r2SCAN meta-GGA run on Sc-Os compound ScOs (Pm-3m, #221) finished: formation energy = -0.3 eV/atom
r2SCAN+U run on VPoCl6 (P-31m, #162) finished: formation energy = -1.1 eV/atom
r2SCAN meta-GGA run on Na-Tl compound NaTl2 (P6/mmm, #191) finished: formation energy = -0.1 eV/atom
r2SCAN meta-GGA run on Ca-Ag compound CaAg (Pm-3m, #221) finished: formation energy = -0.3 eV/atom; vs expt.: CaAg (Cmcm): formation enthalpy = -56 kJ/mol, or -0.29 eV per atom (by solution calorimetry)